[r2SCAN meta-GGA] Rh2IrTe6 in C2/m: magnetic moment per atom = 0.00 μB/atom
[r2SCAN+U] monoclinic Ti₃Fe₇O₁₅ in Cc: crystal density = 4.95 g cm⁻³, energy above the convex hull of competing phases = 30 meV atom⁻¹
[r2SCAN meta-GGA] orthorhombic Ti₂MgN₃ (203) surface in Pnma: surface energy γ = 1.31 J/m2
[r2SCAN+rVV10] tetragonal Pb₂OF₂ in P4₂/nmc: crystal density = 8.35 g cm⁻³, energy above the convex hull of competing phases = -1 meV atom⁻¹, cohesive energy = 4.23 eV/atom [experiment: density 8.16 g/cm³ (single crystal, measured density)]
[RPBE] monoclinic In₉Cu₁₁ in P2/m (remark: +0.97 eV and +0.61 eV on other faces): difference in adsorption energies ΔΔE_ads(COOH − HCOO) at the RPBE level = 0.701 eV
[r2SCAN+U] monoclinic WLuO₄ in P2/c: largest local moment = 0.40 μ_B, spontaneous magnetization = 0.00 T, min(E_non-FM) − EFM = -2 meV per magnetic atom
[r2SCAN meta-GGA] Ni5Si3 in P63/mcm: enthalpy of formation = -0.47 eV/atom
[r2SCAN meta-GGA] tetragonal Sn₂Cu₂La (103) surface in P4/nmm: vacuum work function = 4.08 eV
[r2SCAN meta-GGA] tetragonal Mo₂VO₆ in P4₂/mnm, neutral vanadium vacancy defect: net magnetic moment of the vacancy supercell relative to the pristine supercell = 4.18 μ_B
[r2SCAN+rVV10] NaLaSe2 in R-3m: calculated energy band gap = 2.43 eV
[r2SCAN+rVV10] LaIn3I6 in P21/c, (10-3) surface: surface energy γ = 0.22 J/m2
[r2SCAN+rVV10] tetragonal Ba₃OTe₂ in P4/nmm: magnetic moment per atom = 0.00 μB/atom
[r2SCAN meta-GGA] orthorhombic CuBiLa₂S₅ in Pnma: modulus of elasticity in shear = 35 GPa, tensile modulus = 91 GPa
[r2SCAN meta-GGA] wurtz-stannite HgAg₂GeS₄: crystal density = 5.54 g cm⁻³, energy above the convex hull of competing phases = -6 meV atom⁻¹, cohesive energy = 3.02 eV/atom [experiment: HgAg2GeS4 (orthorhombic): density 5.629 g/cm³ (calculated from X-ray cell)]
[r2SCAN+rVV10] AlAsO3 in R-3: crystal density = 4.04 g cm⁻³, energy above the convex hull of competing phases = 0 meV atom⁻¹, cohesive energy = 5.39 eV/atom
[r2SCAN+rVV10] HgIn2Se3 in R3m: magnetic moment per atom = 0.00 μB/atom
[r2SCAN meta-GGA] Ta3Al2N in P4132, (210) surface: vacuum work function = 4.03 eV
[r2SCAN+rVV10] rock-salt MgS in Fm-3m: average volume per atom = 17.5 Å3/atom [experiment: volume 17.61 Å³/atom (diffraction)]
[RPA, on RPBE's structures] hexagonal Ni₄CaB (10-10) surface in P6/mmm: ΔE_ads of CO at the RPA level = -1.84 eV
[RPA, on RPBE's structures] orthorhombic MoNb (010) surface in Cmmm, sites: 2: ΔE_ads of CO at the RPA level = -1.79 eV
[r2SCANh] monoclinic Ti₅La₄Si₄O₂₂ in C2/m: enthalpy of formation = -3.44 eV/atom
[r2SCAN meta-GGA] cubic HfB₁₂ (331) surface in Fm-3m: surface energy γ = 2.80 J/m2
[r2SCAN meta-GGA] GaHf3N2 in P63/mmc, (0001) surface, slab: large: E_ads(O) from r2SCAN = -3.94 eV
[r2SCAN meta-GGA] cubic Pd₇Li (111) surface in Fm-3m: r2SCAN molecular adsorption energy of H₂S = -0.82 eV
[r2SCAN meta-GGA] Ti11HgB24 in R-3m, (01-12) surface: surface energy γ = 2.88 J/m2
[r2SCAN meta-GGA] orthorhombic FeVAs₂ in Pbcn: modulus of elasticity in shear = 72 GPa, tensile modulus = 173 GPa
[r2SCAN meta-GGA] Lu5Pd2Bi in I4/mcm, (001) surface: vacuum work function = 3.79 eV
[r2SCAN meta-GGA] orthorhombic TaThN₃ (001) surface in Pnma: surface energy γ = 1.52 J/m2
[r2SCAN meta-GGA] tetragonal CoZrPa (211) surface in P4/mbm, spin-paired calculation: surface energy γ = 1.69 J/m2
[DD-RSH-CAM with spin-orbit coupling] CdZn3Te4 in P-43m: calculated DD-RSH-CAM direct–fundamental gap difference Eg,dir − Eg = 0.00 eV
[r2SCAN meta-GGA] triclinic Mn₆Li₅O₁₂ in P1: magnetic moment per atom = 0.00 μB/atom
[r2SCAN meta-GGA] orthorhombic Zr₄BiTe₃ (001) surface in Pmmn: vacuum work function = 3.85 eV